| formula | space group | case | functional | remark | result | experiment |
|---|---|---|---|---|---|---|
| Y2SbAs | P4/mmm, no. 123 | - | WC | - | calculated E_gap 0.00 eV | - |
| Y4CNS2 | P2/m, no. 10 | - | PET-OMat-S (machine-learned potential) | without LO-TO splitting | top zone-centre optical mode 466 cm^-1 | - |
| Mg2BrI3 | Pm | +3% uniaxial strain along [010], other dimensions held | HSE06+D3 | without LO-TO splitting | top zone-centre optical mode 267 cm^-1 | - |
| AlB3As2P2 | Fmm2, no. 42 | - | DFT-PBEsol | - | bulk elastic modulus 127 GPa | - |
| LiCo2Si | Fm-3m, no. 225 | - | DFT-PBEsol | - | a-axis lattice constant 5.404 Å; mass density 6.436 g/cm^3; average nearest-neighbor distance 2.340 Å | - |
| Cs2FCl | R-3m | - | SevenNet-0 (machine-learned potential) | - | lowest q = 0 optical phonon frequency ν_opt (minus sign if imaginary) 39.98 cm^-1 | - |
| BaCaOsO6 | P3, no. 143 | - | r2SCAN+D3(BJ)-ATM | doubtful | harmonic average of the effective mass of holes over crystal directions 2.434 m0 | - |
| CdZn3Hg2S5Se | Cm | +3.6% biaxial strain in the (001) plane | DFT-HSE06 | - | calculated E_gap 1.31 eV | - |
| ZrPt | Pmma | - | DFT-HSE06 | - | volume 18.0 Å^3/atom | ZrPt (Pm-3m): volume 18.13 Å³/atom (diffraction) |
| Ta3NbAu6 | Amm2, no. 38 | - | DFT-PBEsol | - | bulk elastic modulus 200 GPa | - |
| Rh2Ga2Ge | P-3m1, no. 164 | - | DFT-HSE06 | without LO-TO splitting | top zone-centre optical mode 235 cm^-1 | - |
| Pb2TeI2 | R-3m, no. 166 | - | r2SCAN+rVV10 | - | volume 39.1 Å^3/atom | - |
| Y2CuGa | Fm-3m, no. 225 | - | OFR2 | - | density of states N(E) averaged over approximately EF ± 0.2 eV 0.690 states/eV per atom; mean Fermi velocity ⟨vF⟩ 2.790 10⁵ m/s | - |
| Ti3Al5 | Cmmm, no. 65 | - | DFT-r2SCAN | - | electron-phonon mass enhancement parameter λ 0.269; 300 K electron mean free path 6.718 nm | - |
| Mg3Nb2O8 | R-3m, no. 166 | - | DFT-PBEsol | doubtful | conduction-band effective mass 2.24 m0 | - |
| Y2RhPd | Fm-3m, no. 225 | - | DFT-r2SCAN | - | calculated E_gap 0.00 eV | - |